DFT-PBEsol gives GaIn2Sb2P (space group Imm2) a formation energy per atom of -0.07 eV atom⁻¹.
DFT-PBEsol gives Mn2NF (space group R-3m) (remark: not the ground state; doubtful: it includes the strain energy of another functional's geometry) a formation energy per atom of -0.61 eV atom⁻¹.
DFT (LDA) gives SnSi3C2Ge2 (space group R3m) a near-Fermi-level density of states (DOS, window half-width ≈ 0.2 eV) of 0.238 states/eV per atom.
SevenNet-0 (machine-learned potential) gives B3Al2Sb5 (space group Imm2) (remark: without LO-TO splitting) a highest phonon wavenumber at q = 0 (without LO–TO splitting) of 525 cm⁻¹.
DFT-PBEsol gives In2MnSnTe4 (space group I-42m) (-1.6% biaxial strain in the (001) plane) a magnetic moment per atom of 0.00 μ_B/atom.
DFT-PBEsol gives vanadium pentoxide (space group I4/mmm) a lattice parameter along the a axis of 4.934 angstrom, a unit cell dimension c of 8.749 angstrom, a theoretical density of 2.836 g/cm^3, an avg. NN distance rNN of 1.776 angstrom, a minimum first-shell distance around V of 1.745 angstrom and a largest V–ligand distance in the first coordination shell of 1.800 angstrom. Experimentally, V2O5 (Pmmn) has a density of 3.36 g/cm³ (293 K).
DFT-PBEsol gives hcp aluminum (space group P6_3/mmc) a Debye temperature (elastic) of 378.8 K. Measurements on Al (Fm-3m) find a Debye temperature of 398 K (representative value).
DFT-PBEsol predicts that B2 rubidium iodide (ε_biax = +2% in the (001) plane, all other strains zero) has an avg. NN distance rNN of 3.820 angstrom, a minimum first-shell distance around Rb of 3.820 angstrom and a largest Rb–ligand distance in the first coordination shell of 3.820 angstrom.
DFT-PBEsol gives Hf2SrBaO6 (space group P4/mmm) a computed band-gap energy of 3.63 eV.
SevenNet-l3i5 (machine-learned potential) predicts that Au8S (space group F-43m) (at 4 GPa) has a mean atomic volume of 19.7 Å3/atom.
DFT-PBEsol gives In3PAsSb (space group P3m1) a theoretical density of 5.397 g/cm^3, an avg. NN distance rNN of 2.623 angstrom, a lattice parameter along the a axis of 4.356 angstrom, a unit cell dimension c of 10.71 angstrom and a ⟨dNN⟩ (In site, 4-fold coordination) of 2.674 angstrom.
DFT (LDA) gives ScAgBr4 (space group R-3m) a computed band-gap energy of 0.00 eV.
CHGNet 0.3.0 (machine-learned potential) predicts that Pd2BaSb2 (space group P4/mmm) (+1% (001) biaxial strain) (remark: without LO-TO splitting) has a highest phonon wavenumber at q = 0 (without LO–TO splitting) of 161 cm⁻¹.
PBE+U predicts that Ni3As2O8 (space group Cmce) has a lattice parameter along the a axis of 6.016 angstrom, a b lattice parameter of 11.39 angstrom and a unit cell dimension c of 8.276 angstrom. Experiment gives Ni3As2O8 (Cmce) a = 5.943, b = 11.263, c = 8.164 Å (diffraction, on the paper's own axes).
revPBE gives KBiTi2O6 (space group Fm-3m) a CBM effective mass of 0.29 m0.
DFT-r2SCAN gives Al4NiPt2Ir (space group Pmm2) (constrained to the IrCo2NiAl4 lattice) a near-Fermi-level density of states (DOS, window half-width ≈ 0.2 eV) of 0.324 states/eV per atom.
SCAN gives Co5PtFeMn (space group Pmmm) (uniaxially strained by +2% along [010]) a magnetic moment per atom of 2.02 μ_B/atom.
GW (G0W0 from PBE) predicts that half-Heusler zirconium nickel tin (+1% (001) biaxial strain) has a computed band-gap energy of 0.96 eV. Measurements on unstrained ZrNiSn (half-Heusler, F-43m) find a band gap of 0.5 eV (single crystal, angle-resolved photoemission spectroscopy).
HSE06@PBE predicts that Hf2ZrBa3O9 (space group P4/mmm) has a computed smallest valence-to-conduction band gap at the same k-point of 5.430 eV.
DFT (LDA) gives WIrO5 (space group I4mm) (remark: doubtful: it includes the strain energy of another functional's geometry) a formation energy per atom of -1.43 eV atom⁻¹.
DFT-PBE predicts that calcium magnesium silicide (space group Pnma) (remark: without LO-TO splitting) has a highest phonon wavenumber at q = 0 (without LO–TO splitting) of 286 cm⁻¹.
PET-OMAD-S+D3(BJ) (machine-learned potential) predicts that VNaSeS (space group P-6m2) has an incompressibility of 80 GPa.
DFT-PBEsol predicts that FeCoB2 (space group Pmn21) (+3% biaxial strain in the (001) plane) has a largest B–ligand distance in the first coordination shell of 1.837 angstrom and a strain along the (001) plane normal of -2.247 %.
DFT-PBE predicts that RuTiCa2O6 (space group Fm-3m) has a theoretical density of 4.573 g/cm^3, an avg. NN distance rNN of 2.102 angstrom, a lattice parameter along the a axis of 7.787 angstrom and a ⟨dNN⟩ (Ca site, 12-fold coordination) of 2.753 angstrom.
DFT (LDA) predicts that SbBN2 (space group P-3m1) has a hole conductivity effective mass (directional harmonic mean) of 0.548 m0.
DFT-PBEsol predicts that InSc3N4 (space group Cmmm) has a formation energy per atom of -1.50 eV atom⁻¹.
DFT-PBE gives CsCl-type iron monoaluminide (ε_biax = +2% in the (110) plane, all other strains zero) a near-Fermi-level density of states (DOS, window half-width ≈ 0.2 eV) of 1.127 states/eV per atom, a mean magnitude of the group velocity on the Fermi surface of 3.017 10⁵ m/s, a spin polarisation of the electronic states near the Fermi level of -75.71 % and a highest spin magnetic moment among all atomic sites of 0.754 μB. Experiment gives unstrained FeAl (Pm-3m) an ordered moment of 0 μB (for Fe).
DFT-PBEsol gives HfSnO4 (space group I41/a) a CBM effective mass of 0.37 m0.
DFT-PBEsol gives Ti3SrBa2O9 (space group Pm) (+2.4% (001) biaxial strain) a CBM effective mass of 0.62 m0.
DFT-r2SCAN predicts that Hf5NbC6 (space group C2/m) (+2% biaxial strain in the (001) plane, other dimensions held) (remark: doubtful) has an elastic strain energy of 18.98 meV/atom.
HSEsol predicts that osmium diselenide (space group Pnnm) has a computed smallest valence-to-conduction band gap at the same k-point of 1.165 eV.
DFT-PBE predicts that TiZrSrBaO6 (space group F-43m) (-2% (001) biaxial strain) has an elastic strain energy of 12.18 meV/atom and a mean biaxial stress (tension positive) of -7.457 GPa.